DFT results

ScNb3S6 (P6322) / r2SCAN / energy of formation: -1.61 eV/atom
Ti<sub>7</sub>Tl<sub>2</sub>Ga<sub>2</sub>B<sub>8</sub> (Pmn2<sub>1</sub>) / r2SCAN / energy of formation: -0.77 eV/atom
NiVO<sub>3</sub> (P-1) / r2SCAN / bulk modulus: 200 GPa
WMo<sub>2</sub>Ni<sub>3</sub>Pd<sub>3</sub> (Ama2) / r2SCAN / bulk modulus: 251 GPa
Rb4AsBr3 (P21) / r²SCAN+rVV10 / net moment: 0.00 μB/atom
BaPd<sub>4</sub>Al<sub>2</sub>Si<sub>2</sub> (P4/mmm) / r2SCAN / net moment: 0.00 μB/atom
Ca<sub>2</sub>C<sub>3</sub> (Pa-3) / HSE06 / calculated band gap: 2.98 eV
BaRuO<sub>3</sub> (Cmcm) / r2SCAN / net moment: 0.00 μB/atom; vs measured: BaRuO3 (3C cubic perovskite, Pm-3m): saturation moment per atom 0.16 μB
Re4OsN (P-6m2) / r2SCAN / bulk modulus: 414 GPa
In<sub>2</sub>GaAlTe<sub>4</sub> (P3m1) / r²SCAN+rVV10 / calculated band gap: 0.71 eV
Ruddlesden-Popper Sr<sub>2</sub>TiO<sub>4</sub> (I4/mmm) / HSE06 (remark: or more) / electron mass in HSE06, in the heaviest direction: 50 mₑ
Mo<sub>7</sub>MnGe<sub>8</sub>Si<sub>8</sub> (I4mm) / r2SCAN / net moment: 0.04 μB/atom
Rh16Ge15B (Pm), (021) surface, slab: large / r2SCAN / adsorption energy of H2O by r2SCAN: -0.36 eV / adsorption energy of NH3 by r2SCAN: -0.71 eV / adsorption energy of H2O less that of NH3 by r2SCAN: 0.35 eV
DyZnAsO (R-3m) / HSE06 / energy of formation: -1.95 eV/atom
SrSc<sub>3</sub>HfInCON (Cmcm) / r2SCAN (remark: the magnetic order is undecided) / net moment: 0.06 μB/atom
CsRh<sub>4</sub>GeSiAs (P4/mmm) / r2SCAN / net moment: 0.00 μB/atom
Tl<sub>2</sub>Cd<sub>3</sub>ZnO<sub>4</sub>(BO<sub>3</sub>)<sub>2</sub> (Pbam), (201) face / r2SCAN / surface energy: 0.60 J/m2
Mg<sub>2</sub>PtAu (P4/mmm), (100) face, sites: 2 / the study of adsorption in the RPA (on RPBE's orbitals and structures) / energy of H on one atom less that at its best other site, in the RPA: 0.05 eV / energy of CO on one atom less that at its best other site, in the RPA: -0.25 eV
Al3Si (Pm-3m), (110) surface / r2SCAN / surface energy: 0.77 J/m2
K<sub>5</sub>Mn<sub>2</sub>O<sub>8</sub>(O<sub>2</sub>)<sub>2</sub> (P-1) / r2SCAN / volume: 16.3 Å³/atom
Rb<sub>2</sub>VSe<sub>3</sub> (Fmmm), (131) face / r²SCAN+rVV10 / surface energy: 0.23 J/m2
Cu<sub>12</sub>Co<sub>2</sub>Te<sub>13</sub> (P1) / r2SCAN / volume: 24.5 Å³/atom
Rh (Cm) / r²SCAN, for its lowest face / surface energy: 1.12 J/m² / work function: 4.80 eV; vs measured: Rh (Fm-3m): work function 4.98 eV (thermionic emission)
Co<sub>3</sub>Ni<sub>2</sub>Ge<sub>3</sub>B (P6<sub>3</sub>/mcm) / r2SCAN / shear modulus: 47 GPa / Young's modulus: 128 GPa
Bi2MgS4 (C2/m) / HSE06 / calculated band gap: 2.41 eV
ordered Cd<sub>0.25</sub>Zn<sub>0.75</sub>O (Cmcm) / r2SCAN / energy of formation: -1.48 eV/atom
Ba<sub>5</sub>Ge<sub>3</sub> (P4/ncc), (001) face / r2SCAN (remark: perhaps lowered by a distortion) / surface energy: 0.54 J/m2
Ti2V5W5Cd6 (Amm2) / r2SCAN / elongation of the equilibrium shape: 1.01 / flatness of the equilibrium shape: 2.57 / share of the equilibrium shape on its main form of face: 56 % / mean surface energy of the equilibrium shape: 1.29 J/m² / formation energy of a 5 nm particle: 0.173 eV per atom / sphericity of the equilibrium shape: 0.78
alpha-Mg<sub>2</sub>V<sub>2</sub>O<sub>7</sub> / HSE06 / calculated band gap: 4.91 eV
NaInTe<sub>2</sub> (R-3m) / r²SCAN+rVV10 / volume: 29.7 Å³/atom; vs measured: NaInTe2 (I4/mcm): volume 31.53 Å³/atom (diffraction)
Al₂CoRu₂Ti (P3m1) / r2SCAN (remark: the magnetic order is undecided) / net moment: 0.00 μB/atom
Mn2AuTe6 (P21/c) / r2SCAN / shear modulus: 20 GPa / Young's modulus: 53 GPa